crystal & space group & system & functional & mean atomic volume [Å³ per atom] & lab value \\
\hline
trigonal AlInP$_2$ & P3m1 & -1.6% (0001) biaxial strain & GFN1-xTB (tight binding) & 23.3 & - \\
rhombohedral CdBa & R$\bar{3}$m & - & PET-OMAD-S (machine-learned potential) & 35.8 & - \\
omega-phase Ti & - & external pressure of 3 GPa & LDA & 15.5 & Ti (P63/mmc) at ambient pressure: volume 17.64 Å³/atom (diffraction) \\
cubic GaSb & - & +2% (001) biaxial strain & r²SCAN & 29.5 & - \\
tetragonal LiHf$_2$ & I4/mmm & - & RPBE & 21.5 & - \\
trigonal GaB$_2$N$_2$P & P3m1 & - & PBE & 9.9 & - \\
tetragonal AlPSe$_4$ & I$\bar{4}$ & - & PBEsol & 25.4 & - \\
trigonal WZrC & P3m1 & - & PBE & 14.5 & - \\
rock salt ScN & Fm$\bar{3}$m & - & PBEsol & 11.2 & volume 10.94 Å³/atom (diffraction) \\
Rb6TeSe2 & Immm & - & PET-OMAD-S (machine-learned potential) & 44.5 & - \\
Al2Cu & P-3m1 & - & PBEsol & 14.3 & Al2Cu (I4/mcm): volume 14.96 Å³/atom (diffraction) \\
trigonal Mg$_2$BaSb$_2$ & P$\bar{3}$m1 & +1.6% (0001) biaxial strain & PBEsol & 32.3 & unstrained Mg2BaSb2 (P-3m1): volume 31.92 Å³/atom (diffraction) \\